| Formula | Symmetry | System | Functional | Result | measured |
|---|---|---|---|---|---|
| trigonal Pd₂Zn₃ | P3̄m1, No. 164 | - | rVV10 | density of states N(E) averaged over approximately E_F ± 0.2 eV 0.374 states/eV per atom | - |
| orthorhombic AgCs₄Cu₃ | Pmm2, No. 25 | (001) biaxial strain, ε = +2% | DFT-PBEsol | volume 38 Å3/atom | - |
| AlNbO4 | P21/c | - | DFT-PBEsol | volume 10 Å3/atom | - |
| Ba3SrC8 | C2 | +5.4% shear strain between [100] and [010] | hybrid DFT (HSE06) | calculated smallest direct gap 3.582 eV; E_strain 5.589 meV/atom; shear stress σ_s 1.456 GPa | - |
| GaAlSe3 | Cc | - | DFT-PBEsol | E_form -0.7 eV/atom | - |
| orthorhombic Ga₃InP₂Sb₂ | Amm2, No. 38 | with the lattice vectors of InGa₃P₂As₂ | DFT-PBEsol | minimum optical phonon frequency ω_min at the Γ point (imaginary modes negative) 17.91 cm-1 | - |
| B2 RuSi | - | uniaxial strain ε = -2.4% along [111] | hybrid DFT (HSE06) | calculated E_g 0.0 eV | unstrained RuSi (P213): band gap 0.26 eV (electrical transport) |
| B2 OSr | - | - | DFT (r2SCAN) | volume 15 Å3/atom | OSr (Fm-3m): volume 17.19 Å³/atom (298 K, diffraction) |